We ran r²SCAN on Ir12Co2Ni [I4/m] and found that its magnetization M is 0.4 μB/atom.
When cinnabar-type CdTe is calculated with r²SCAN, the V/N is 31 Å³/atom. In the lab, CdTe (F-43m) shows a volume of 34.01 Å³/atom (diffraction).
We ran HSE12 on LaNi2Sb2 [I4/mmm] and found that its V/N is 20 Å³/atom.
When rhombohedral Cs5AgAs2 [#166] is calculated with PBEsol+D3(BJ), the E_form is -0.4 eV atom⁻¹.
We ran HSE06 on CaCdO2 [P4/mmm] and found that its theoretical smallest direct gap is 2.700 eV. In the lab, Cd0.5Ca0.5O (alloy, Fm-3m) shows an optical gap of 2.83 eV.
When tetragonal La2MoO6 [#121] (under an applied pressure of 12 GPa) is calculated with r²SCAN, the V/N is 15 Å³/atom. As measured, La2MoO6 (I-42m) at ambient pressure has a volume of 14.85 Å³/atom (diffraction).
When monoclinic Ba2Ge2AsP3 [#5] (uniaxial strain ∥ [001]: +1.6%) is calculated with M11, the theoretical bandgap is 4.6 eV.
When Fe2AlB2 MAB phase (shear strain of +1.8% between the [100] and [001] directions) is calculated with r²SCAN, the density of electronic states g(E) within roughly 0.2 eV on either side of the Fermi level is 0.141 states/eV per atom, the degree of spin polarisation around EF is 64.31 % and the maximum site-projected spin moment is 1.602 Bohr magnetons. In experiments on unstrained Fe2AlB2 (orthorhombic Fe2AlB2 type, Cmmm), the ordered moment is 1 μB (powder, for Fe, magnetometry).
We ran HSE06 on orthorhombic In2Se [#42] and found that its density of electronic states g(E) within roughly 0.2 eV on either side of the Fermi level is 0.269 states/eV per atom and its mean Fermi speed is 7.939 10⁵ m/s.
When CdHg4Se3Te2 [Cm] is calculated with PBEsol, the V/N is 31 Å³/atom.
When Ga6N3As2Sb [Cm] is calculated with PET-MAD-S 1.6 (machine-learned potential), the V/N is 17 Å³/atom.
When Ta2IrO6 [P-3m1] is calculated with rMS-RPBEl, the density of electronic states g(E) within roughly 0.2 eV on either side of the Fermi level is 0.498 states/eV per atom.
We ran r²SCAN on Ti2Pd4Ni2B [I4/mmm] and found that its V/N is 13 Å³/atom.
We ran HSE06 on pyrite-type SiP2 [Pa-3] and found that its density of electronic states g(E) within roughly 0.4 eV on either side of the Fermi level is 0.079 states/eV per atom.
When rock-salt NbC [Fm-3m] (+0.8% biaxial strain in the (110) plane) is calculated with MACE-MPA-0 (machine-learned potential), the V/N is 12 Å³/atom. Experimentally, unstrained NbC (Fm-3m) has a volume of 11.16 Å³/atom (diffraction).
When Sc2CuIn3 [P3m1] is calculated with r2SCAN+D3(BJ)-ATM, the V/N is 21 Å³/atom.